First-principles data

Sn2Ge2SSe3 (space group Pm) (+2% biaxial strain in the (001) plane) was studied in rev-vdW-DF2, where its calculated min. direct gap equals 1.060 eV. BTe (space group Fmm2) was studied in r2SCAN+D3(BJ), where its average volume per atom equals 21.1 Å³ per atom. In the lab, AuCu (alloy, Fm-3m) shows a bulk modulus of 163 GPa ((C11+2C12)/3 from measured elastic constants). Within DFT (r2SCAN), AuCu (space group R-3m) is found to have a K0 of 153 GPa. Pd₂Ga₃ (space group P-3m1) was studied in DFT (r2SCAN) (remark: without LO-TO splitting), where its ω_max(Γ) equals 221 cm-1. In the lab, CuAlO2 (R-3m) shows a thermal conductivity of 3.5 W/(m K) (delafossite, 298 K, bulk material) and a thermal conductivity of 3.5 W/(m K) (delafossite, 298 K). Within DFT (PBEsol), 3R-CuAlO₂ is found to have a κl,avg (300 K) of 61.06 W/m·K, a 300 K lattice thermal conductivity (LTC) transverse to the c axis of 55.81 W/m·K, a lattice thermal conductivity in the c direction at 300 K of 71.57 W/m·K and a lattice thermal conductivity (κxx + κyy + κzz)/3 at 300 K with one isotope per element of 61.90 W/m·K. Within CAM-B3LYP, CaAuP (space group Cmcm) is found to have a calculated bandgap energy of 1.94 eV. Within hybrid DFT (HSE06), HfNi₂P₂ (space group I4/mmm) is found to have a C33 of 315.0 GPa, a C44 of 71.24 GPa, a Poisson's ratio (Voigt–Reuss–Hill average) of 0.339, a polycrystalline P-wave velocity of 5.673 km/s, a vt (polycrystal) of 2.801 km/s and a Debye temperature from elastic constants of 401.9 K. Within DFT (PBEsol), LaAuGa₂ (space group R-3m) is found to have an average volume per atom of 21.4 Å³ per atom. Rb4STe (space group R-3m) was studied in DFT (LDA) (remark: doubtful: it includes the strain energy of another functional's geometry), where its heat of formation equals -1.05 eV per atom. Ca₄PbTe₅ (space group I4/mmm) (under an applied pressure of 1 GPa) was studied in DFT (PBEsol) (remark: without LO-TO splitting), where its ω_max(Γ) equals 191 cm-1. Ru₄NiPdAl₄ (space group Amm2) was studied in AM05 (remark: doubtful: the cell and its end members may not have kept one structure), where its ΔE_mix vs. I4mm Ru₂NiAl₂ and I4mm Ru₂PdAl₂ equals 18.08 meV/atom. Within hybrid DFT (HSE06), Ga₄Al₂Sb₃As₃ (space group P-4m2) is found to have a calculated bandgap energy of 0.93 eV. Within DFT (r2SCAN), Mg₄ZnS₂Se₃ (space group Imm2) ((001) in-plane biaxial strain of -0.75%) is found to have an average volume per atom of 24.0 Å³ per atom. Within SevenNet-0 (machine-learned potential), BaTeF6 (space group Fm-3m) is found to have a GH of 14.30 GPa, an E_VRH of 38.44 GPa, a C11 of 106.7 GPa, a C12 of 8.52 GPa, a C44 of 4.11 GPa and a Poisson's ratio (Voigt–Reuss–Hill average) of 0.345. Within sX-LDA, H (space group P6₃/mmc) (under an applied pressure of 2 GPa) is found to have an average volume per atom of 6.4 Å³ per atom. Within DFT (PBEsol), Sc₅Ru (space group C2/m) is found to have a Debye temperature from elastic constants of 349.8 K.